CoCuIn2 (P4/mmm) by SevenNet-0 (machine-learned potential) (remark: not the ground state; doubtful: it relaxed to a cell whose proportions differ from the given one's by over 8%) → incompressibility 112 GPa
NiO (R-3m) by GGA-PBEsol → cell length a 2.923 Å, lattice parameter c 7.089 Å, theoretical density 7.094 g/cm^3, nearest-neighbor distance averaged over all atoms 2.060 Å; vs observed: a = 4.18 Å (NaCl type, rhombohedrally distorted), density = 6.79 g/cm³ (trigonal, 296 K, X-ray density)
wurtzite InP (P63mc), +3.6% uniaxial strain along [0001], other dimensions held by GGA-PBEsol → energy difference ΔE with respect to the unstrained lattice 12.80 meV atom⁻¹, uniaxial stress σ (positive in tension) 4.373 GPa
InGaAl2N4 (I-42m), strained +4.5% in shear between [100] and [001] by PBE+D3(BJ) → computed E_g (direct) 1.810 eV
Ta2Nb2TiMoN6 (P-6) by r²SCAN → formation energy -1.3 eV per atom
rhombohedral LiNbO3 (R3c), ε_biax = +1.5% in the (0001) plane by SCAN → hole effective mass (harmonic mean over directions) 2.109 m_e
L21 NbRu2Al, 4.5 GPa by GGA-PBEsol → volume 14 A^3/atom; vs observed: NbRu2Al (Fm-3m) at ambient pressure: volume = 14.43 Å³/atom (diffraction)
TlI (Cmcm) by r2SCAN+rVV10 → volume 39 A^3/atom; vs observed: volume = 38.86 Å³/atom (diffraction)